Simulation summary

1. Cu2YbNaF8 (I422): DFT-HSE06 theoretical direct band gap 5.50 eV
2. Tb3NS3 (Pnma): DFT-HSE06 (remark: 4f levels left out) theoretical direct band gap 2.22 eV
3. PaCa2Li3S6 (C2/m): DFT-HSE06 theoretical direct band gap 3.40 eV, theoretical band gap with SOC 3.33 eV, theoretical direct band gap with SOC 3.34 eV
4. Sn2CrTlCl8 (P-1): DFT-HSE06 theoretical direct band gap 2.95 eV, theoretical band gap with SOC 2.84 eV
5. RbMnAsCl6 (P312): r2SCAN+U+rVV10 theoretical direct band gap 3.71 eV
6. ε-bismuth oxide: GW (G0W0 from r2SCAN) theoretical direct band gap 3.63 eV, QP weight at the VBM 0.76, QP weight at the CBM 0.81, theoretical band gap with SOC 3.54 eV, theoretical direct band gap with SOC 3.54 eV; vs measured: Bi2O3 (α): band gap 2.85 eV (indirect); Bi2O3 (β, tetragonal, P-421c): band gap 2.58 eV
7. BiMgNa (P4/nmm): DFT-HSE06 theoretical direct band gap 0.74 eV, theoretical band gap with SOC 0.12 eV, theoretical direct band gap with SOC 0.12 eV
8. ilmenite-type MgGeO3 (R-3): GW (G0W0 from r2SCAN) theoretical direct band gap 7.14 eV, QP weight at the VBM 0.80, QP weight at the CBM 0.85, theoretical band gap with SOC 7.01 eV, theoretical direct band gap with SOC 7.13 eV; vs measured: MgGeO3 (Pbca): optical gap 5.68 eV (polycrystal, 295 K, diffuse reflectance)
9. CdLiFrPo2 (I-4m2): r2SCAN+rVV10 theoretical direct band gap 1.09 eV, theoretical band gap with SOC 0.38 eV, theoretical direct band gap with SOC 0.38 eV
10. Ta2Ca4O9 (Pbcn): DFT-HSE06 theoretical direct band gap 6.27 eV, theoretical band gap with SOC 6.24 eV, theoretical direct band gap with SOC 6.24 eV
11. MnBO3 (R-3): DFT-HSE06 theoretical direct band gap 1.79 eV
12. elpasolite LuKCs2F6: DFT-HSE06 theoretical direct band gap 8.50 eV, theoretical band gap with SOC 8.29 eV, theoretical direct band gap with SOC 8.29 eV
13. ordered AgTe0.5S0.5 (P2_1): DFT-HSE06 theoretical direct band gap 1.61 eV, theoretical band gap with SOC 1.08 eV, theoretical direct band gap with SOC 1.50 eV
14. Hf2Tb2O5S2 (I4/mmm): DFT-HSE06 (remark: 4f levels left out) theoretical direct band gap 3.50 eV, theoretical band gap with SOC 3.42 eV, theoretical direct band gap with SOC 3.42 eV
15. RhIn3Rb3O8 (R-3m): DFT-HSE06 theoretical direct band gap 1.57 eV
16. ordered Hg0.5Cd0.5Cl2 (C2/m): DFT-HSE06 theoretical direct band gap 3.80 eV, theoretical band gap with SOC 3.60 eV, theoretical direct band gap with SOC 3.76 eV
17. MoCs2C2O4S5 (Pna2_1): DFT-HSE06 theoretical direct band gap 2.45 eV, theoretical band gap with SOC 2.44 eV
18. Cu2GeF6 (P4_2/mnm): DFT-HSE06 theoretical direct band gap 1.86 eV, theoretical band gap with SOC 1.80 eV, theoretical direct band gap with SOC 1.82 eV
19. MnTiF6·6H2O (R-3): DFT-HSE06 theoretical direct band gap 3.18 eV
20. strontium sulfate (SrSO4) (Cmcm): DFT-HSE06 theoretical direct band gap 8.05 eV, theoretical band gap with SOC 7.72 eV
21. CrBa2O4 (P2_1/m): DFT-HSE06 theoretical direct band gap 3.48 eV
22. C14H8N6O4Pb (P2_12_12): DFT-HSE06 theoretical direct band gap 3.00 eV, theoretical band gap with SOC 2.89 eV, theoretical direct band gap with SOC 2.89 eV
23. Cs3Mo2Br9 (P63/mmc): DFT-HSE06 theoretical direct band gap 3.30 eV
24. radon tetrafluoride (RnF4) (P2_1/c): r2SCAN+rVV10 theoretical direct band gap 3.37 eV, theoretical band gap with SOC 3.17 eV